delta-MoN in P63mc (+2.25% biaxial strain in the (0001) plane, other dimensions held) was studied in DFT-LDA, where its calculated energy band gap equals 0.00 eV. Experiment gives unstrained MoN (hexagonal, ordered, P63mc) a band gap of 0 eV (a metal, no gap).
Within r²SCAN, rhombohedral NbBiLi2O6 in #148 is found to have a calculated minimum direct band gap of 1.808 eV.
monoclinic BaS2 in #15 (+3% biaxial strain in the (001) plane, other dimensions held) was studied in GGA-PBEsol (remark: without LO-TO splitting), where its top zone-centre optical mode equals 453 cm⁻¹. Measurements on BaS2 (C2/c) find a highest zone-centre phonon of 474 cm⁻¹ (nanostructure, Raman).
cubic Ni2LaBaS6 in #225 (on the lattice of CaLaNi2S6) was studied in GGA-PBEsol, where its density of states N(E) averaged over approximately EF ± 0.2 eV equals 0.647 states/eV per atom and its maximum local spin moment equals 0.000 μB.
triclinic Sn3PtP2 in #1 (-1.6% biaxial strain in the (001) plane) was studied in GGA-PBEsol, where its density of states N(E) averaged over approximately EF ± 0.4 eV equals 0.169 states/eV per atom, its energy difference ΔE with respect to the unstrained lattice equals 5.204 meV/atom and its mean in-plane normal stress in the tension-positive convention equals -2.371 GPa.
ZrNbN2 in Fd-3m was studied in revTPSS (remark: doubtful: it includes the strain energy of another functional's geometry), where its formation enthalpy equals -1.48 eV atom⁻¹.
Within HSE06@PBE, γ-WO3 (+1.6% uniaxial strain along [001]) (remark: doubtful: the cells may differ in a second way, such as a distortion that only some of them made, so their differences needn't come from the stated change) is found to have a calculated minimum direct band gap of 2.671 eV. Measurements on unstrained WO3 (P21/c) find a smallest direct gap of 3.5 eV (direct optical gap, photoelectrochemical).
tetragonal Mo2CeCSi2 in #123 (+1.5% biaxial strain in the (110) plane) was studied in GGA-PBEsol, where its strain along the (110) plane normal equals -1.182 %.
Within HSE, zinc-blende BP in F-43m (+1.5% biaxial strain in the (001) plane) is found to have a calculated minimum direct band gap of 4.073 eV. In experiments on BP (F-43m), the smallest direct gap is 4.25 eV (film, photo- and electroreflectance).
orthorhombic CrZr2Si6 in #21 (-2.4% biaxial strain in the (100) plane) was studied in GGA-PBE, where its calculated energy band gap equals 0.00 eV.
rhombohedral GaInS3 in #148 (-0.75% uniaxial strain along [0001]) was studied in MACE-MPA-0 (machine-learned potential), where its energy difference ΔE with respect to the unstrained lattice equals 0.366 meV/atom and its uniaxial stress (+ tensile, − compressive) equals -0.756 GPa.
monoclinic GeSi2O6 in #5 (+1.5% uniaxial strain along [001], other dimensions held) was studied in HSE06@PBE, where its calculated minimum direct band gap equals 6.642 eV.